Computed values

tetragonal V₅Ru₃ (space group P4/mmm), +0.75% biaxial strain in the (001) plane / rVV10 / mean density of states in a window of roughly ±0.2 eV centred on EF: 1.168 states/eV per atom / E_strain: 1.855 meV atom⁻¹ / mean in-plane stress σ∥ (positive = tensile): 2.893 GPa
monoclinic C₈H₁₈N₂S₄ (space group C2/m) / SevenNet-l3i5+D3(BJ) (machine-learned potential) (remark: doubtful: it relaxed to a cell whose proportions differ from the given one's by over 8%) / atomic volume: 10.0 A^3/atom
orthorhombic Zr₂CoPd₃Ge₃ (space group Amm2) / SevenNet-l3i5 (machine-learned potential) (remark: doubtful: it relaxed to a cell whose proportions differ from the given one's by over 8%) / Hill shear modulus: 40.23 GPa / E_Hill: 110.8 GPa / ν_VRH: 0.377 / polycrystalline longitudinal elastic wave velocity vl: 4.828 km s⁻¹ / speed of sound (shear waves, polycrystal): 2.147 km s⁻¹ / Debye temperature (elastic): 283.6 K
trigonal VSn₃Se₈ (space group P-3m1) / r²SCAN+SOC / net magnetic moment μ: 0.10 μB per atom
monoclinic CdIn₂SnAs₃P (space group Cc) / PET-OMAD-S (machine-learned potential) / heat of formation: -0.13 eV per atom
tetragonal Pt₅CuSi (space group P4/mmm) / PET-OMat-S (machine-learned potential) / Hill shear modulus: 66.46 GPa / E_Hill: 180.5 GPa / C11: 279.4 GPa / C12: 193.4 GPa / C13: 174.9 GPa / C33: 263.4 GPa
Co7Ag (space group P-6m2), +2.4% uniaxial strain along [11-20], other dimensions held / MACE-MPA-0 (machine-learned potential) / E_strain: 5.462 meV atom⁻¹ / uniaxial stress (tension positive): 5.935 GPa
anatase TiO2 (space group I41/amd), -2% biaxial strain in the (001) plane / DFT (PBEsol) (remark: without LO-TO splitting) / highest-frequency Γ mode without LO–TO splitting: 669 cm-1; vs measured: unstrained TiO2 (anatase, I41/amd): highest zone-centre phonon 639 cm⁻¹ (powder, Raman)
trigonal MnFe₂Co₄Pd₂ (space group P3m1) / HSE06 hybrid DFT (remark: doubtful: it includes the strain energy of another functional's geometry) / heat of formation: 0.01 eV per atom
tetragonal Sc₂ZnSb₄ (space group P-4m2), -1.6% biaxial strain in the (001) plane / DFT (PBEsol) (remark: doubtful) / E_strain: 4.248 meV atom⁻¹
HgIrLi2 (space group I4/mmm) / r2SCAN meta-GGA / heat of formation: -0.13 eV per atom
Sb2AsS2 (space group C2/m), +1.5% biaxial strain in the (001) plane / DFT-LDA / mean density of states in a window of roughly ±0.2 eV centred on EF: 0.019 states/eV per atom